Compound, Space group, System, experiment, Functional, Remark, Result
CrMoCN, #164, -, -, PET-OMat-S (machine-learned potential), -, volume 9.2 Å³ per atom
Ga4TeSeS2, #156, superlattice with 1/1 periodicity, -, DFT-LDA, doubtful: the gap is so narrow that the bands may be inverted, mean electron effective mass 0.14 electron masses
NbAu4Ag intermetallic, #123, -, -, GGA-PBEsol, -, density of states within about 0.4 eV of the Fermi level 0.468 states/eV per atom
titanium manganese oxide (Ti3Mn3O), #162, superlattice with 2/2 periodicity, -, HSE, -, largest spin moment on one atom 3.756 μB
BeCu2SiSe2S2, #38, superlattice with 3/3 periodicity, -, PET-MAD-S 1.6 (machine-learned potential), -, volume 18.2 Å³ per atom
lithium copper aluminum sulfide (LiCuAl2S4), #82, -, -, HSE, -, volume 19.1 Å³ per atom
BaSrZn2Si2, P4mm, -, -, PET-OMAD-S (machine-learned potential), -, shear modulus (Hill average) 25.97 GPa; Young's modulus (Hill average) 64.45 GPa; elastic constant C11 78.76 GPa; elastic constant C12 25.90 GPa; elastic constant C13 28.69 GPa; elastic constant C33 54.14 GPa
cubic perovskite SrNbO3, Pm-3m, -, SrNbO3 (Pnma): volume = 13.07 Å³/atom (diffraction), r²SCAN, -, volume 13.2 Å³ per atom
Co4PdPtNi6, P3m1, 1 + 1 superlattice, -, DFT-LDA, -, net magnetic moment 0.93 μB per atom
Ti2W4MnCo intermetallic, #115, superlattice with 1/1 periodicity, -, DFT-LDA, -, theoretical band gap 0.00 eV
BeAl2Te4, I-4, -, -, GGA-PBEsol, -, theoretical band gap 1.56 eV
PbZrO3 (lead zirconate), #38, -, -, GGA-PBEsol, -, hole mass (harmonic mean over directions) 0.563 m_e
RhIn2 intermetallic, #123, -, -, SevenNet-0 (machine-learned potential), -, shear modulus (Hill average) 18.02 GPa; Young's modulus (Hill average) 50.69 GPa; elastic constant C11 132.3 GPa; elastic constant C12 60.67 GPa; elastic constant C13 77.05 GPa; elastic constant C33 120.7 GPa
HfTiInAl intermetallic, #99, -, -, HSE12s+SOC, -, theoretical band gap 0.00 eV
V2CoIrNi2Si6, Pc, 2 + 2 superlattice, -, r²SCAN, doubtful, mean electron effective mass 3.48 electron masses
Ti6SnPb intermetallic, #147, superlattice with 3/3 periodicity, -, GGA-PBEsol, -, volume 17.6 Å³ per atom